LDA (VWN) gives hP12-WB2 (P63/mmc) an electronic DOS in a window of about ±0.4 eV centered on the Fermi energy of 0.274 states/eV per atom.
HISS gives Cu3CS4 (#121) (+1% [001] uniaxial strain) a strain energy Es of 0.416 meV atom⁻¹ and a uniaxial normal stress (compression negative) of 0.747 GPa.
optB86b-vdW predicts that RuAgCu2 (P2/m) has a calculated bandgap of 0.00 eV.
PBEsol gives reidite (zirconium silicate) (at 4 gigapascals) a volume of 9.6 Å³/atom. Experimentally, ZrSiO4 (I41/a) at ambient pressure has a volume of 10.09 Å³/atom (diffraction).
evGW0@r²SCAN gives SrAg2SnS3Se (P21) a median ħω of optical transitions of 6.029 eV.
MN15-L gives SrCr4Se8 (#166) (ISPIN = 1) a calculated bandgap of 0.00 eV.
r2SCAN predicts that AuZn2Ag (#123) has a reflectance R at λ = 589 nm of 68.08 %, a refractive index n (λ = 589 nm) of 1.278, an imaginary refractive index (589 nm) of 3.289, a refractive index n (λ = 193 nm) of 1.035 and an imaginary refractive index (193 nm) of 1.325.
vdW-DF predicts that Nb3B4 (#71) has an electronic DOS in a window of about ±0.2 eV centered on the Fermi energy of 0.300 states/eV per atom.